Simulation summary

1. SiC (Pnnm), at 3 GPa: r2SCAN (remark: without LO-TO splitting) top optical phonon 929 cm-1; vs experiment: SiC (3-layer polytype, F-43m) at ambient pressure: highest zone-centre phonon 795 cm⁻¹ (Raman)
2. COY₂ (R3̄m, rhombohedral): BEEF-vdW volume 15 Å³/atom
3. CdNi₆Ta (P4/mmm, tetragonal): PET-OMat-S (machine-learned potential) energy of formation -0.2 eV/atom
4. TaNiAs (P-62m): PBEsol energy of formation -0.4 eV/atom
5. MgS₄Zn₃ (P4̄m2, tetragonal): r2SCAN (remark: without LO-TO splitting) top optical phonon 404 cm-1
6. PdIr7Si4 (I-42m): HSE06 calculated band gap 0.0 eV
7. rutile F₂Mg: PET-MAD-S 1.6 (machine-learned potential) mean lattice thermal conductivity at 300 K 22.45 W/(m K), lattice thermal conductivity across the c axis at 300 K 18.67 W/(m K), lattice thermal conductivity along the c axis at 300 K 30.01 W/(m K), mean lattice thermal conductivity at 300 K with a single isotope of each element 22.82 W/(m K); vs experiment: thermal conductivity 14.65 W/(m K) (polycrystal, 329 K, hot-pressed), thermal conductivity 21 W/(m K) (single crystal, in the basal plane), thermal conductivity 30 W/(m K) (single crystal, along c)
8. AgAlCd₂S₄ (I4̄2m, tetragonal), in the AgHg₂AlS₄ lattice: r2SCAN mean distance to the nearest neighbour 2.378 Å, mean distance from the Cd site to its 4 nearest neighbours 2.549 Å
9. S₄SeSn₅ (R3̄m, rhombohedral): PET-OMAD-S (machine-learned potential) volume 24 Å³/atom
10. AgTi (Pmma, orthorhombic): PBEsol energy of formation 0.0 eV/atom; vs experiment: AgTi (P4/nmm): formation enthalpy -3.199 kJ/mol (powder, direct synthesis calorimetry)
11. Au4In7Sb (P-43m): PET-OMAD-S (machine-learned potential) (remark: without LO-TO splitting) top optical phonon 147 cm-1
12. NO₂SrTa (P4mm, tetragonal): PBEsol (remark: doubtful) mean electronic relative permittivity 6.085, long-wavelength refractive index (mean over directions) 2.467
13. As₄CaLa₂Pd₄Sr (C2/m, monoclinic): r2SCAN energy of formation -1.3 eV/atom
14. beta-Si3N4 (P63/m), +3.38% shear strain between [0001] and [11-20]: N12-SX calculated smallest direct gap 6.313 eV, energy relative to the unstrained cell 4.079 meV/atom, shear stress 3.766 GPa; vs experiment: unstrained Si3N4 (γ, spinel, Fd-3m): band gap 5.05 eV (direct)
15. CaF₆Ti (Fm3̄m, cubic): PBEsol volume 17 Å³/atom; vs experiment: CaF6Ti (R-3m): volume 16.99 Å³/atom (diffraction)
16. ThCr2Si2-type As₂LaNi₂, -1.5% (001) biaxial strain: PBEsol volume 17 Å³/atom
17. C₂N₄Si (Pn3̄m, cubic), pressurized to 4 GPa: PBEsol (remark: without LO-TO splitting) top optical phonon 2497 cm-1
18. LaIn2Al (P4/mmm): HSE12s elastic constant C33 102.5 GPa, elastic constant C44 36.74 GPa, Poisson's ratio (Hill average) 0.237, longitudinal speed of sound in a polycrystal 4.057 km/s, transverse speed of sound in a polycrystal 2.381 km/s, elastic Debye temperature 267.2 K
19. Lu2TeSeH2 (P-6m2), 1 + 1 superlattice: TM mean electron mass 0.23 m_e
20. Ga₅O₄Y₃ (C2, monoclinic): TM density of states within about 0.4 eV of the Fermi level 0.300 states/eV per atom
21. Y2Si2Se7 (C2/m): PBEsol volume 27 Å³/atom
22. GeLi₂S₄Zn (I4̄2m, tetragonal): PET-MAD-S 1.6 (machine-learned potential) volume 20 Å³/atom; vs experiment: GeLi2S4Zn (Pc): volume 19.84 Å³/atom (296 K, diffraction)
23. Mo₄NbW (P1̄, triclinic): r2SCAN volume 16 Å³/atom
24. AlIrMgRu (F4̄3m, cubic): PET-OMat-S (machine-learned potential) shear modulus (Hill average) 81.71 GPa, Young's modulus (Hill average) 211.9 GPa, elastic constant C11 251.5 GPa, elastic constant C12 134.7 GPa, elastic constant C44 102.3 GPa, Poisson's ratio (Hill average) 0.297